Calculated properties

Q: What does WC give for AlBa₂NbO₆ (space group Fm3̄m) (-1.2% uniaxial strain along [111])?
A: The computed min. direct gap is 2.952 eV.

Q: What does r2SCAN give for ramsdellite O₂Ti (space group Pnma) (+1.2% biaxial strain in the (100) plane)?
A: The unit-cell edge length a is 9.318 angstrom, the b is 2.995 angstrom, the c lattice constant is 4.945 angstrom, the calculated density is 3.844 g/cc, the mean NN distance is 1.880 angstrom and the minimum first-shell distance around O is 1.867 angstrom.
Experimentally, O2Ti (Pnma) has a = 9.459, b = 2.958, c = 4.902 Å (diffraction, on the paper's own axes). Experimentally, unstrained O2Ti (O2Ti-R (ramsdellite), Pnma) has a density of 3.87 g/cm³.